* orthorhombic CaCuAg (Imma): DFT-r2SCAN phonon-limited resistivity at 300 K 18.7 μΩ cm
* Ca4AuGa (P4/mmm): r2SCAN+SOC density of states within about 0.2 eV of the Fermi level 0.633 states/eV per atom
* rhombohedral NaRhO₂ (R3m): revTPSS calculated band gap 1.36 eV; vs observed: NaRhO2 (R-3m): band gap = 1.8 eV (298 K, UV-vis diffuse reflectance)
* rhombohedral Ni₅Pd (R32): DFT-PBEsol density of states within about 0.2 eV of the Fermi level 1.950 states/eV per atom, spin polarisation near the Fermi level -83.45 %, shear modulus (Hill average) 76.33 GPa, Young's modulus (Hill average) 205.2 GPa, elastic constant C11 341.3 GPa, elastic constant C12 172.7 GPa
* cubic ScCu₄In (F4̄3m): rev-vdW-DF2 (remark: doubtful: it includes the strain energy of another functional's geometry) energy of formation -0.28 eV/atom
* triclinic Y₂Cl₂IBr₃ (P1): HSE06+D3 highest zone-centre vibration of the computed cell 259.2 cm⁻¹, energy of mixing from YClBr2 and YClI2 in the C2/m structure 2.347 meV/atom
* cubic Cu₃SbS₄ (P4̄3m): optB88-vdW (remark: without LO-TO splitting) top optical phonon 288 cm-1; vs observed: Cu3SbS4 (I-42m): highest zone-centre phonon = 344 cm⁻¹ (film, Raman)
* tetragonal La₂RhPd (P4/mmm): DFT-r2SCAN volume 23.8 Å³/atom
* monoclinic ScAl₃GeO₈ (Cm): DFT-r2SCAN mean electron mass 0.74 m_e
* InSbSe3 (Cmc21): MACE-MPA-0+D3(BJ) (machine-learned potential) (remark: without LO-TO splitting) top optical phonon 211 cm-1
* tetragonal ScRhNi₂ (P4/mmm): GAM density of states within about 0.4 eV of the Fermi level 1.089 states/eV per atom, spin polarisation near the Fermi level -45.61 %, largest spin moment on one atom 0.497 μB
* tetragonal MnZnSn (P4/nmm): DFT (LDA) (remark: not the ground state) density of states within about 0.2 eV of the Fermi level 0.798 states/eV per atom, spin polarisation near the Fermi level -29.97 %, largest spin moment on one atom 2.563 μB
* Ca2Sb2O7 (P-1): r2SCAN+rVV10 energy of formation -2.23 eV/atom
* Mg2ZrS4 (C2/m): r2SCAN+D3(BJ)-ATM (remark: doubtful: it includes the strain energy of another functional's geometry) energy of formation -1.71 eV/atom
* tetragonal SrMgZnGa₂ (I4̄m2): vdW-DF-cx (remark: without LO-TO splitting) top optical phonon 264 cm-1
* Pb3Ta2O8 (R-3m), on the lattice of Ba3Ta2O8: DFT-r2SCAN lowest optical phonon at the zone centre (negative if imaginary) -55.12 cm⁻¹
* cubic NiCuIn (F4̄3m): optB88-vdW density of states within about 0.2 eV of the Fermi level 0.522 states/eV per atom, mean Fermi velocity 7.116 10⁵ m/s
* monoclinic Mg₂CoZn₂Ag (C2/m): PET-OMat-S (machine-learned potential) (remark: without LO-TO splitting) top optical phonon 287 cm-1
* rhombohedral Cd₂Be₃S₂Te₃ (R3m): PET-OMAD-S+D3(BJ) (machine-learned potential) energy of formation -0.38 eV/atom
* orthorhombic Fe₅Ga (Cmmm), +1.6% biaxial strain in the (001) plane, other dimensions held: r2SCAN+rVV10 net moment 2.22 μB/atom
* γ-WO₃: DFT-PBEsol lattice constant b 7.508 Å, density 7.030 g/cm³, mean distance to the nearest neighbour 1.798 Å; vs observed: b = 7.53 Å (on the paper's own axes), density = 7.16 g/cm³ (specific gravity)
* InAl5AsSb5 (P3m1), +3% biaxial strain in the (11-20) plane: DFT (LDA) energy relative to the unstrained cell 17.99 meV/atom, mean in-plane stress, positive in tension 3.303 GPa
* monoclinic SrOBr (C2/m): rVV10 (remark: without LO-TO splitting) top optical phonon 775 cm-1
* RuSn2 (I4/mcm), +1.6% biaxial strain in the (100) plane: DFT-r2SCAN density of states within about 0.2 eV of the Fermi level 0.581 states/eV per atom, energy relative to the unstrained cell 7.218 meV/atom, mean in-plane stress, positive in tension 3.557 GPa